First-principles data

AlGaP2 (#26), shear strain of +1.12% between the [010] and [001] directions by GLLB-SC -> mh* (harmonic average over directions) 0.389 mₑ
zinc-blende indium phosphide (#216), +2% equibiaxial strain in (001), other strain components zero by rev-vdW-DF2 -> E_strain 8.342 meV per atom, half-trace of the in-plane stress tensor (compression negative) 2.483 GPa
NiSn2Zn (#164) by LDA (remark: without LO-TO splitting) -> highest-frequency Γ mode without LO–TO splitting 241 cm⁻¹
MgZnO2 (P-4m2), +3% shear strain between [100] and [001] by PBE -> mean nearest-neighbour (NN) spacing 1.987 Å, shortest center-to-vertex distance in the Mg coordination polyhedron 1.979 Å, maximum first-shell bond length around magnesium 1.991 Å
ZrNBr, sheet, -2% biaxial strain in its plane by HSE06@PBE -> IP 6.9 eV
ReS8V3 (#25) by PBE+D3(BJ) -> crystal density 5.004 g/cm3, mean nearest-neighbour (NN) spacing 2.339 Å, cell length a 3.110 Å, unit cell dimension b 11.77 Å, c lattice constant 5.398 Å, average V-site bond length (6 nearest neighbors) 2.336 Å
Hf2MgO5 (#63), -2.4% [010] uniaxial strain by LDA -> calculated smallest valence-to-conduction band gap at the same k-point 4.953 eV
Cl2CsK (#166), at a pressure of 6 GPa by HSE06@PBE -> calculated energy gap 6.5 eV
TaSnSe4 (P-3m1), on the lattice of VSnSe4 by PBE+D3(BJ) -> electronic density of states near the Fermi level (within about 0.2 eV) 0.328 states/eV per atom
In2NP (P-3m1) by LDA (VWN) -> electronic density of states near the Fermi level (within about 0.2 eV) 0.409 states/eV per atom, average band velocity magnitude at EF 6.651 10⁵ m/s
CdS2SeZn2 (#119), +1% [100] uniaxial strain by HSE06 -> calculated smallest valence-to-conduction band gap at the same k-point 2.470 eV
CN2Nb2Ta (#5), (100)-plane biaxial strain: +2.4% by LDA -> cell volume per atom 11 Å³/atom
BaCuTeF (P4/nmm) by PBEsol -> cell length a 4.363 Å, c lattice constant 9.262 Å, crystal density 6.547 g/cm3, mean nearest-neighbour (NN) spacing 2.637 Å; vs observed: a = 4.43, c = 9.371 Å (cell quoted from ICSD entry 245624)
wurtzite zinc selenide (#186), (0001)-plane biaxial strain: +3% by PET-MAD-S 1.6 (machine-learned potential) -> lowest ω_opt(Γ) (< 0 if imaginary) 54.97 cm⁻¹
MgS2Sr (#166), -1% [11-20] uniaxial strain by LAK -> cell volume per atom 22 Å³/atom
LaSiTi (#109) by PBEsol -> electronic density of states near the Fermi level (within about 0.2 eV) 1.477 states/eV per atom